At the MACE-MPA-0+D3(BJ) (machine-learned potential) level, YSc₂N₃ [P-3m1, no. 164] (remark: without LO-TO splitting) shows a highest phonon wavenumber at q = 0 (without LO–TO splitting) of 645 1/cm.
According to GGA-PBEsol, AlCNi₃ [Pm-3m, no. 221] (+4.5% uniaxial strain along [110]) has a cell volume per atom of 10.5 A^3/atom.
At the GGA-PBEsol level, LaCuOS [P4/nmm] (+2% biaxial strain in the (001) plane, other dimensions held) shows a calculated E_gap of 1.56 eV. In experiments on unstrained LaCuOS (tetragonal layered LaCuOS-type, P4/nmm), the band gap is 3.14 eV (powder, optical absorption edge).
According to LDA, Sc₄GaN₅ [R-3m, no. 166] (on the lattice of Sc4InN5) (remark: doubtful: the gap is so narrow that the bands may be inverted) has a directionally averaged hole effective mass (harmonic mean) of 0.630 m0.
According to LDA, SbSI [Pnma] (+2.25% uniaxial strain along [001], other dimensions held) has a conduction-band effective mass of 0.30 m0.
According to PBE0, α-GeS (+3% biaxial strain in the (100) plane, other dimensions held) has a calculated E_gap of 2.75 eV. As measured, unstrained GeS (Pnma) has a band gap of 1.65 eV.
According to GGA-PBEsol, PtZnSeTe [P4/mmm, no. 123] (-2.4% uniaxial strain along [110]) has a D(E) averaged from about 0.2 eV below to about 0.2 eV above EF of 0.327 states/eV per atom, a mean Fermi velocity ⟨vF⟩ of 9.878 10⁵ m/s and a uniaxial normal stress (compression negative) of -5.566 GPa.
At the GGA-PBE level, FeNiS₄ [P2/m, no. 10] (-0.5% uniaxial strain along [100]) shows a D(E) averaged from about 0.2 eV below to about 0.2 eV above EF of 0.561 states/eV per atom.
According to MACE-MPA-0 (machine-learned potential), Zr₃MoTi₄Si₈ [Pmm2, no. 25] (remark: without LO-TO splitting) has a highest phonon wavenumber at q = 0 (without LO–TO splitting) of 368 1/cm.
At the GGA-PBEsol level, Ti₃IrSi₄ [Pm, no. 6] shows a cell volume per atom of 14.1 A^3/atom.
According to PET-OMat-S (machine-learned potential), face-centered cubic Pd (at 6 GPa) has a cell volume per atom of 14.8 A^3/atom. Measurements on Pd (Fm-3m) at ambient pressure find a volume of 14.71 Å³/atom (diffraction).
At the PET-MAD-S 1.6 (machine-learned potential) level, ScH₂F [P4/mmm, no. 123] shows an elastic modulus C44 of 15.66 GPa, a Poisson's ratio (Voigt–Reuss–Hill average) of 0.295, a polycrystalline longitudinal sound velocity of 7.229 km s⁻¹, a polycrystalline transverse sound velocity of 3.900 km s⁻¹ and a Debye temperature from elastic constants of 522.5 K.
According to PBE+D3(BJ), Bi₄Se₃Te₃ [Pm, no. 6] (+1.5% biaxial strain in the (001) plane) has a longest center-to-vertex distance in the Te coordination polyhedron of 3.345 angstrom and a strain perpendicular to the (001) plane of -1.692 %.
At the PET-OMat-S (machine-learned potential) level, ReMnAl2Si2 [P-4m2] (remark: not the ground state) shows an elastic modulus C44 of 66.80 GPa.
According to RPBE, vacancy-ordered double perovskite Cs₂PbCl₆ (+0.75% uniaxial strain along [111]) (remark: doubtful) has a directionally averaged hole effective mass (harmonic mean) of 2.251 m0.
At the PW91 level, a freestanding sheet of GaTeCl shows a VBM depth below vacuum of 6.63 eV.